GFN1-xTB (tight binding) run on rhombohedral ordered Ge0.25Si0.75 (R3m) (remark: without LO-TO splitting) finished: ω_max(Γ) = 443 cm^-1 [measured: Ge0.25Si0.75 (diamond-type random alloy, Fd-3m): highest zone-centre phonon = 502 cm⁻¹ (film, 300 K, Raman scattering)]